Calculated properties

Calculations on GaAl₂Sb₃ in P3m1, No. 156 with DFT (PBEsol) (remark: without LO-TO splitting) yield a highest Γ-point phonon frequency of 322 cm⁻¹.
Calculations on Zr₄AgGa in I422, No. 97 with DFT (PBEsol) (remark: without LO-TO splitting) yield a highest Γ-point phonon frequency of 267 cm⁻¹.
Calculations on MoPt2-type VPt₂ (-1.5% (010) biaxial strain) with MEAM (force field) (remark: without LO-TO splitting) yield a highest Γ-point phonon frequency of 268 cm⁻¹.
Calculations on LaIrCuZn in R3m, No. 160 with MACE-MPA-0 (machine-learned potential) (remark: without LO-TO splitting) yield a highest Γ-point phonon frequency of 204 cm⁻¹.
Calculations on Ir₂Hg₅ in C2/m, No. 12 with r2SCAN meta-GGA (remark: without LO-TO splitting) yield a highest Γ-point phonon frequency of 173 cm⁻¹.
In the lab, unstrained GaSb (zinc blende, F-43m) shows a highest zone-centre phonon of 225.6 cm⁻¹ (Raman scattering). With r2SCAN meta-GGA, we obtain for zinc-blende GaSb in F-43m (-1% biaxial strain in the (001) plane) (remark: without LO-TO splitting) a highest Γ-point phonon frequency of 227 cm⁻¹.
Calculations on In2GaAlP4 in Pm with HSE06 hybrid DFT (remark: without LO-TO splitting) yield a highest Γ-point phonon frequency of 424 cm⁻¹.
With DFT (PBEsol), we obtain for Pb₅Au₂O₈ in I4/mmm, No. 139 (cell parameters taken from Ba₅Au₂O₈) (remark: without LO-TO splitting) a highest Γ-point phonon frequency of 499 cm⁻¹.
With HSE06 hybrid DFT, we obtain for ScAgCuIn in F4̄3m, No. 216 (remark: without LO-TO splitting) a highest Γ-point phonon frequency of 213 cm⁻¹.
Calculations on Na₃Ta₂NbO₉ in Cmmm, No. 65 with SevenNet-l3i5 (machine-learned potential) (remark: without LO-TO splitting) yield a highest Γ-point phonon frequency of 879 cm⁻¹.
With DFT (PBEsol), we obtain for Rb2PtF6 in Fm-3m (remark: without LO-TO splitting) a highest Γ-point phonon frequency of 578 cm⁻¹.
Calculations on SeOF₂ in P2₁/m, No. 11 (at 4 gigapascals) with rVV10 (remark: without LO-TO splitting) yield a highest Γ-point phonon frequency of 965 cm⁻¹.